Computed values

Q: What does DFT (r2SCAN) give for ErMo$_{2}$Al$_{4}$ (I4/mmm, No. 139) (remark: 4f moments left out)?
A: The magnetic moment is 0.0 μB per atom.

Q: What does DFT (r2SCAN) give for Sr$_{2}$BN$_{2}$F (P4/nmm, No. 129)?
A: The calculated least direct gap is 2.62 eV.

Task: estimate the r2SCANh result for MgZnSeS (I2$_{1}$2$_{1}$2$_{1}$, No. 24).
Answer: calculated band gap 3.4 eV

Q: What does r2SCAN+rVV10 give for Ba$_{2}$Lu$_{2}$S$_{5}$ (Cmc2$_{1}$, No. 36)?
A: The mass that the first step gives off as S is 4.1 %.

Task: estimate the DFT (r2SCAN) result for perovskite PbRuO$_{3}$ (Pnma, No. 62).
Answer: formation energy -1.1 eV per atom

Task: estimate the DFT-PBE result for TmPt$_{4}$In (F$\bar{4}$3m, No. 216).
Answer: volume 18 Å³ per atom

Q: What does PBEsol+U+V (U and V by linear response) give for Cs$_{2}$MnO$_{3}$ (C2, No. 5) (element: Mn)?
A: The largest moment of an atom by PBEsol+U+V is 2.38 μB.

Q: What does r2SCAN+rVV10 give for CsPb$_{2}$FeO$_{6}$ (C2/m, No. 12)?
A: The formation energy is -1.3 eV per atom.

Task: estimate the DFT (r2SCAN) result for Na$_{4}$Mg(C$_{2}$)(CN$_{2}$)$_{2}$ (I4mm, No. 107).
Answer: formation energy -0.4 eV per atom

Q: What does DFT-PBE give for NaVSe2 (P2/c)?
A: The volume is 21 Å³ per atom.

Q: What does hybrid DFT (HSE06) give for AuAlO3 (C2/m)?
A: The calculated band gap is 2.9 eV.

Q: What does DFT (r2SCAN) give for Ni2Se3S (P2/m)?
A: The formation energy is -0.3 eV per atom.

Q: What does DFT (r2SCAN) give for TiTaTc (P3m1, No. 156)?
A: The calculated band gap is 0.0 eV.

Q: What does DFT (r2SCAN) give for ZrRh$_{3}$B (Pm$\bar{3}$m, No. 221)?
A: The formation energy is -0.8 eV per atom.

Task: estimate the r2SCAN+rVV10 result for CsNbMo$_{2}$S$_{6}$ (P$\bar{6}$, No. 174).
Answer: bulk modulus 31 GPa

Q: What does DFT (r2SCAN) give for K$_{4}$Ag$_{5}$O$_{10}$ (P2/m, No. 10)?
A: The density is 4.46 g/cm³, the cohesive energy is 3.06 eV/atom and the states at Fermi level is 0.335 per eV per atom.

Task: estimate the r2SCAN+rVV10 result for K2Cr3S4 (Fmmm) (remark: the magnetic order is undecided).
Answer: largest atomic moment 3.18 μB, magnetisation 0.00 T and lead of parallel spins over the best other order -302 meV per magnetic atom

Task: estimate the DFT-PBE result for YBO3 (R-3c).
Answer: calculated band gap 5.2 eV

Task: estimate the DFT (r2SCAN) result for SrIrSi$_{2}$As (I4mm, No. 107).
Answer: magnetic moment 0.0 μB per atom

Q: What does DFT (r2SCAN) give for 2H-GaAs?
A: The magnetic moment is 0.0 μB per atom.

Task: estimate the DFT-PBE result for PbI2 (C2/m).
Answer: volume 54 Å³ per atom
When PbI2 (R-3m) is measured, the volume is 41.84 Å³/atom (diffraction).

Q: What does r2SCAN+U give for LiVTcO$_{5}$ (P$\bar{1}$, No. 2)?
A: The magnetic moment is 0.0 μB per atom.

Task: estimate the r2SCAN with spin-orbit coupling result for Bi$_{2}$Po$_{2}$Te (R$\bar{3}$m, No. 166).
Answer: band gap with spin-orbit coupling in r2SCAN 0.00 eV

Q: What does G0W0 from HSE06 give for BaBi$_{2}$O$_{6}$ (P$\bar{3}$1m, No. 162)?
A: The least direct gap by G0W0 from HSE06 is 3.68 eV and the excess of the least direct gap over the band gap by G0W0 from HSE06 is 0.04 eV.
When it is measured, the optical gap is 2.6 eV (diffuse reflectance).